{"compound": "tetragonal Al3AsSb2", "space_group": "#119", "system": "biaxially strained by -2.4% in the (001) plane", "method": "TPSS", "volume per atom [Å³/atom]": 26.9}
{"compound": "orthorhombic seleninyl fluoride (SeOF2)", "space_group": "#29", "system": "under 4 GPa", "method": "rVV10", "volume per atom [Å³/atom]": 13.6, "experiment": "SeOF2 (Pca21) at ambient pressure: volume 16.44 Å³/atom (diffraction)"}
{"compound": "scheelite-type strontium molybdate", "method": "PET-MAD-S 1.6+D3(BJ) (machine-learned potential)", "volume per atom [Å³/atom]": 14.4, "experiment": "volume 14.59 Å³/atom (diffraction)"}
{"compound": "hexagonal ScRbO2", "space_group": "#194", "method": "optB88-vdW", "volume per atom [Å³/atom]": 16.7, "experiment": "volume 14.63 Å³/atom (diffraction)"}
{"compound": "orthorhombic Y2Ni4SnSi3", "space_group": "#38", "method": "PBEsol", "volume per atom [Å³/atom]": 15.7}
{"compound": "rhombohedral SrPtCuZn", "space_group": "#160", "method": "HISS+SOC", "volume per atom [Å³/atom]": 21.9}
{"compound": "rhombohedral La2FeZnO6", "space_group": "#148", "method": "r2SCAN", "remark": "doubtful", "volume per atom [Å³/atom]": 11.9}
{"compound": "monoclinic Y2SeS2", "space_group": "#12", "method": "r2SCAN", "volume per atom [Å³/atom]": 26.9}
{"compound": "tetragonal Zr2RhAu", "space_group": "#123", "method": "r2SCAN", "volume per atom [Å³/atom]": 18.6}
{"compound": "monoclinic In4Se5S", "space_group": "#6", "method": "PET-MAD-S 1.6 (machine-learned potential)", "volume per atom [Å³/atom]": 27.0}
{"compound": "rhombohedral LaH2I", "space_group": "#166", "method": "LDA", "volume per atom [Å³/atom]": 19.4}
{"compound": "monoclinic Hg3As2I2", "space_group": "#12", "method": "MACE-MPA-0+D3(BJ) (machine-learned potential)", "volume per atom [Å³/atom]": 30.8}